crystal	space group	system	method	volume [Å³ per atom]	experiment
GeSiO4	I41/amd	-	CHGNet 0.3.0 (machine-learned potential)	9.5	-
MoWS4	P-6m2	+0.75% biaxial strain in the (0001) plane	optB88-vdW	18.7	-
Ga2InSb2As	P3m1	-	MACE-MPA-0 (machine-learned potential)	30.0	-
InScN2	C2/m	-2.25% biaxial strain in the (001) plane	GGA-PBEsol	11.6	-
scandium tantalate	P-4m2	at 3 GPa	GGA-PBE	10.5	-
tungsten mononitride	P63mc	-	PET-OMAD-S (machine-learned potential)	10.0	WN (P-6m2): volume = 10.23 Å³/atom (diffraction)
Au2Th	P6/mmm	-	AM05	21.8	volume = 22.25 Å³/atom (diffraction)
CuCoNb	Imma	-	r²SCAN	13.3	-